Calculated properties

A (10-10) slab of InNiF6 (space group R-3) (4.4 Å thick film) was studied in hybrid DFT (HSE06), where its magnetic moment per atom equals 0.29 μB per atom. KMnCl3 (potassium manganese chloride) (space group P4/mbm) was studied in HSE03 (remark: not the ground state), where its magnetic moment per atom equals 1.00 μB per atom. Within hybrid DFT (HSE06), a (110) slab of Ta2MnFe (space group P4/mmm) (6.4 Å thick film) is found to have a magnetic moment per atom of 0.70 μB per atom. A (010) slab of fergusonite terbium niobate (5.5 Å thick film) was studied in hybrid DFT (HSE06), where its magnetic moment per atom equals 1.00 μB per atom. Within DFT (PBEsol), ErTiSi (space group P4/nmm) is found to have a magnetic moment per atom of 0.89 μB per atom. Y2FeAl5Ga (space group I4mm) was studied in DFT (PBEsol) (remark: doubtful), where its magnetic moment per atom equals 0.08 μB per atom. Within DFT (PBEsol), a (0001)-oriented slab of Ti4Al3 (approximately 11 Å thick, with In on the outermost Al sites) is found to have a magnetic moment per atom of 0.10 μB per atom. A (100) slab of PdFeOTe (space group P4/nmm) (7.7 Å thick film) was studied in rMS-RPBEl, where its magnetic moment per atom equals 0.82 μB per atom. The (010) surface of CuMnBiSe3 (space group P21/m) (5.9 Å film) was studied in hybrid DFT (HSE06) (remark: not the ground state), where its magnetic moment per atom equals 0.61 μB per atom. A (11-20) film of RbCrVCl6 (about 9 Å thick) was studied in DFT (r2SCAN), where its magnetic moment per atom equals 0.67 μB per atom. GdMnSb2O8 (space group P2) was studied in PBEsol+U, where its magnetic moment per atom equals 0.92 μB per atom. Cs2PuO2Br4 (space group C2/m) was studied in DFT (PBEsol), where its magnetic moment per atom equals 0.22 μB per atom. A (001) slab of CrIr4 (space group I4/m) (9.4 Å thick film) was studied in DFT (LDA), where its magnetic moment per atom equals 0.28 μB per atom. Within DFT (PBEsol), CrZrCN (space group R3m) (remark: not the ground state) is found to have a magnetic moment per atom of 0.53 μB per atom. Co2NiAl3 (space group Cmmm) was studied in DFT (PBEsol), where its magnetic moment per atom equals 0.15 μB per atom. Within DFT (r2SCAN), Ti5TaCo6 (space group Cmmm) is found to have a magnetic moment per atom of 0.53 μB per atom. Within HISS, TiMnO4 (space group P2/c) (remark: not the ground state) is found to have a magnetic moment per atom of 0.50 μB per atom. Within DFT (PBEsol), FeCo6Pd2 (space group C2/m) is found to have a magnetic moment per atom of 1.49 μB per atom. Fe5Co3PtNi (space group P4mm) was studied in DFT (PBEsol), where its magnetic moment per atom equals 1.98 μB per atom. Within hybrid DFT (HSE06), a (100) slab of Ni5Ge (space group Cmmm) (7.1 Å thick film) (remark: doubtful: the cells may be in different spin or electronic states, so their differences needn't come from the stated change) is found to have a magnetic moment per atom of 0.65 μB per atom. Within DFT (PBEsol), YMnFeSi2 (space group I-4m2) is found to have a magnetic moment per atom of 0.55 μB per atom. As measured, PuSb (Fm-3m) has a saturation moment per atom of 0.34 μB (single crystal, 5 K, SQUID magnetization). PuSb (plutonium monoantimonide) (space group Fm-3m) was studied in PBEsol+SOC, where its magnetic moment per atom equals 2.33 μB per atom. Within DFT (r2SCAN), a (010) slab of LaYFe2CGe2 (space group Cm) (8.0 Å thick film) (remark: doubtful) is found to have a magnetic moment per atom of 0.29 μB per atom. Within DFT (r2SCAN), a (110) film of Mg2Sc2MnS6 (about 10 Å thick (on the ordered crystal's own axes), with O for the outermost S) is found to have a magnetic moment per atom of 0.45 μB per atom. Within hybrid DFT (HSE06), a (100) slab of Co5Pd2 (space group C2/m) (8.4 Å thick film) (remark: doubtful: the cells may be in different spin or electronic states, so their differences needn't come from the stated change) is found to have a magnetic moment per atom of 1.55 μB per atom. Within PBEsol+SOC, TiCrP8 (space group C2) is found to have a magnetic moment per atom of 0.05 μB per atom. Within HISS, CdCo2F6 (space group P-31m) is found to have a magnetic moment per atom of 0.67 μB per atom. Y2CoAg (space group P4/mmm) was studied in DFT (r2SCAN) (remark: doubtful), where its magnetic moment per atom equals 0.17 μB per atom. Within DFT (r2SCAN), a (110)-oriented slab of Pt4Pd5Zn4 (thickness ≈ 14 Å, indices referred to the ordered cell, Ni substituted for the outermost Pt) is found to have a magnetic moment per atom of 0.10 μB per atom. MnPdP (space group P4/nmm) was studied in optB88-vdW, where its magnetic moment per atom equals 0.63 μB per atom. Within DFT (PBEsol), a (100) slab of CoAu8 (space group I4/mmm) (8.7 Å thick film) (remark: not the ground state) is found to have a magnetic moment per atom of 0.20 μB per atom. The (110) surface of TiMnRhCo (space group F-43m) (8.4 Å film) was studied in DFT (LDA), where its magnetic moment per atom equals 1.04 μB per atom.